Simulation summary

NaCa4Al3O9 (R-3) / HSE06 / calculated E_gap: 4.6 eV
hexagonal silicon arsenide (P6₃/mmc, no. 194) / HSE06 / calculated E_gap: 0.9 eV [experiment: SiAs (C2/m): band gap 1.45 eV (powder, diffuse reflectance)]